{"compound": "ordered Ge₀.₈₇₅Si₀.₁₂₅", "space_group": "C2/m, No. 12", "system": "(0 0 1) surface plane, 8.0 Å film, hydrogen-capped", "method": "PBE+D3", "calculated band gap [eV]": 1.12}
{"compound": "BiTeCl", "space_group": "P63mc", "system": "neutral Cl interstitial, under +1.6% of biaxial strain in the (0001) plane (on the ordered crystal's own axes), 24-atom cell", "method": "PBE+D3(BJ)", "largest displacement of a host atom [Å]": 0.601}
{"compound": "N1 O1 Ta1", "space_group": "C2/m, No. 12", "system": "(0 0 1) surface plane, 19.2 Å film", "expt.": "bulk N1 O1 Ta1 (C2/m): smallest direct gap = 2.59 eV (powder, optical)", "method": "r2SCAN", "calculated smallest valence-to-conduction band gap at the same k-point [eV]": 2.171}
{"compound": "CdZnS2", "space_group": "R3m", "method": "PBEsol", "ΔH_f [eV per atom]": -0.69}